First-principles data

We ran PBEsol on Rh3CuGa2 in P-3m1 and found that its lowest optical phonon at the zone centre (negative if imaginary) is 131.8 cm⁻¹.
We ran r²SCAN on Cu2ZrP2 in P-3m1 (+3% uniaxial strain along [0001]) and found that its calculated band gap is 0.00 eV.
We ran HISS on ReB2 in P63/mmc and found that its calculated band gap is 0.00 eV.
When 2H-CuAlO2 is calculated with r²SCAN, the lowest optical phonon at the zone centre (negative if imaginary) is 76.89 cm⁻¹, the mean lattice thermal conductivity at 300 K is 64.88 W/(m K), the lattice thermal conductivity across the c axis at 300 K is 57.02 W/(m K), the lattice thermal conductivity along the c axis at 300 K is 80.60 W/(m K) and the mean lattice thermal conductivity at 300 K with a single isotope of each element is 65.90 W/(m K). Experiment gives CuAlO2 (delafossite, R-3m) a thermal conductivity of 3.5 W/(m K) (298 K, bulk material) and a thermal conductivity of 3.5 W/(m K) (298 K).
We ran Tersoff (force field) on ordered Si0.1Ge0.9 in I-4m2 (uniaxial strain ε = -1.6% along [110]) (remark: without LO-TO splitting) and found that its highest zone-center phonon is 434 cm⁻¹.
We ran Stillinger-Weber (force field) on CdZn3S2Te2 in R3m and found that its lowest optical phonon at the zone centre (negative if imaginary) is 44.39 cm⁻¹.
When ScZrIn in P63/mmc is calculated with PET-OMat-S (machine-learned potential), the formation energy is -0.31 eV per atom.
We ran HSE12 on CaTiPd2 in P4/mmm (remark: doubtful) and found that its mean Fermi velocity is 4.437 10⁵ m/s.
When SeP2O6F2 in P-3 is calculated with r²SCAN+D3(BJ) (remark: doubtful), the electron effective mass is 3.59 electron masses.
When InGa4Al3As8 in R3m is calculated with r²SCAN, the calculated smallest direct gap is 0.828 eV.
We ran PBEsol+DMFT on NiSnF6 in R-3 (at 10 gigapascals) and found that its largest lasting moment of a d shell in the paramagnet is 1.922 μB and its largest instantaneous moment of a d shell is 1.942 μB.
We ran LDA on HgP2 in Pna21 and found that its electron effective mass is 0.23 electron masses.
We ran HSE06 on Mg6La4LiAg in Fmm2 and found that its calculated band gap is 0.00 eV.
When Ga5PAs4 in I-4m2 is calculated with GFN1-xTB (tight binding), the elastic constant C44 is 38.70 GPa, the Poisson's ratio (Hill average) is 0.276, the Vickers hardness (empirical estimate) is 4.644 GPa, the longitudinal speed of sound in a polycrystal is 4.571 km/s, the transverse speed of sound in a polycrystal is 2.542 km/s and the elastic Debye temperature is 293.4 K.
We ran MACE-MPA-0 (machine-learned potential) on LaCuOSe in P4/nmm and found that its volume is 18.4 Å³ per atom. When it is measured, the volume is 18.19 Å³/atom (diffraction).
We ran r²SCAN on BSiPN4 in R3 (+3% equibiaxial strain in (10-10)) and found that its static dielectric constant is 6.5.